Simulation summary

## Pb6S5Se [#187]
DFT-PBEsol results
formation energy per atom: -0.46 eV atom⁻¹

## cubic aluminum antimonide, +3% biaxial strain in the (001) plane, other dimensions held
PBE0@PBE results
computed E_g^dir: 2.454 eV
measured: unstrained AlSb (F-43m): smallest direct gap = 2.3 eV

## GaInTe2 [#23], at 1 GPa
DFT (LDA) results
cell volume per atom: 26.5 A^3/atom

## VTaC2 [#166]
PET-OMat-S (machine-learned potential) results
cell volume per atom: 10.2 A^3/atom